First-principles data

MgMn4Sn in F-43m was studied in HISS+SOC, where its density of electronic states g(E) within roughly 0.2 eV on either side of the Fermi level equals 0.518 states/eV per atom.

Within r²SCAN, GaAl3N4 in Amm2 (under uniaxial strain of +2% in the [100] direction) is found to have an atomic volume of 11 Å3/atom.

Within SOGGA11, YSc2Al2N5 in I4/mmm (remark: doubtful: the gap is so narrow that the bands may be inverted) is found to have a directional harmonic mean hole mass ⟨1/m_h*⟩⁻¹ of 0.346 m_0.

Hf2V3Co in R-3m (under uniaxial strain of +1% in the [11-20] direction) was studied in SevenNet-0 (machine-learned potential) (remark: without LO-TO splitting), where its ω_max(Γ) equals 245 cm-1.

tetragonal perovskite lead titanate (strained +3.6% in shear between [100] and [001]) was studied in PBE0-1/3, where its theoretical direct band gap equals 5.238 eV.

YNbO4 (yttrium niobate) in P2/c was studied in r²SCAN+D3(BJ), where its theoretical direct band gap equals 4.204 eV. Experimentally, YNbO4 (monoclinic fergusonite, C2/c) has a band gap of 4.56 eV (powder, 300 K, diffuse reflectance).

SrV2PdSe8 in P-3 was studied in HSE06, where its formation enthalpy equals -0.6 eV atom⁻¹.

Sr2PdZnN in P4/mmm was studied in MS-B86bl, where its formation enthalpy equals -0.3 eV atom⁻¹.

alpha-NaAlO2 in R-3m was studied in GAM, where its atomic volume equals 10 Å3/atom.

Within PET-OMat-S (machine-learned potential), Ru2AuAl3 in P4/mmm is found to have a bulk modulus K of 166 GPa.

Within PBEsol, 2H-silicon carbide in P6_3mc (strained +6.75% in shear between [11-20] and [1-100]) (remark: without LO-TO splitting) is found to have an ω_max(Γ) of 828 cm-1. Measurements on unstrained SiC (3-layer polytype, F-43m) find a highest zone-centre phonon of 795 cm⁻¹ (Raman).

Within PBEsol+D3(BJ), AgAl3As2Te2 in P-4m2 (under biaxial strain of +1.6% in the (100) plane) is found to have a strain-induced change in total energy of 4.707 meV/atom and a mean in-plane stress (negative in compression) of 1.851 GPa.

IrGe2 in Fm-3m was studied in PBEsol, where its atomic volume equals 17 Å3/atom.

Within PET-OMat-S (machine-learned potential), La3Tl2Al in C2/m is found to have a frequency of the highest optical mode at Γ in the computed cell of 191.3 cm-1.

Within G0W0+BSE, β-cristobalite-type GeO2 in I-42d (+3% biaxial strain in the (001) plane, other dimensions held) is found to have a lowest direct exciton binding energy of 1.167 eV, a first bright exciton energy E_X of 5.813 eV and a RI at 589 nm (incl. excitons) of 1.645. In the lab, unstrained GeO2 (hexagonal, P3121) shows a refractive index of 1.71.

InAl2GaBAs5 in Cm was studied in PBE0, where its frequency of the highest optical mode at Γ in the computed cell equals 607.0 cm-1.